Calculated properties

Cd3Hg2Zn3S8 [P3m1, #156], -1.5% uniaxial strain along [0001] / PBEsol / electron band mass: 0.09 m₀
SrTaNO2 [Ima2] / r2SCAN / electron band mass: 0.48 m₀
CsCl-type CoSi [Pm-3m, #221], -0.8% uniaxial strain along [001] / rSCAN / mean magnitude of the group velocity on the Fermi surface: 2.577 10⁵ m/s / degree of spin polarisation around EF: -65.21 % / largest local magnetic moment (spin contribution): 0.930 μB
SiO2 [P6322, #182], -3% uniaxial strain along [1-100], other dimensions held / TM / electron band mass: 0.57 m₀; vs experiment: SiO2 (amorphous): electron mass 0.5 m_e (film, tunnelling effective mass, thermally grown thin oxide, Fowler-Nordheim tunnelling)
FeGa3 [P42/mnm, #136], -0.75% uniaxial strain along [100] / r2SCAN / atomic volume: 15.5 Å3/atom; vs experiment: unstrained FeGa3 (P42/mnm): volume 16.07 Å³/atom (diffraction)
H5NCl2 [Imm2, #44], +1.8% shear strain between [010] and [001] / r²SCAN+rVV10 / calculated E_gap: 5.93 eV
Be2CdHgSe4 [I-42m] / PBEsol / enthalpy of formation: -0.53 eV per atom
MoMn2Ga [Fm-3m, #225] / PBEsol+DMFT / largest screened d-shell local moment in the paramagnetic phase: 1.681 μB / instantaneous d-shell moment (maximum over sites): 2.599 μB / effective mass enhancement: 3.220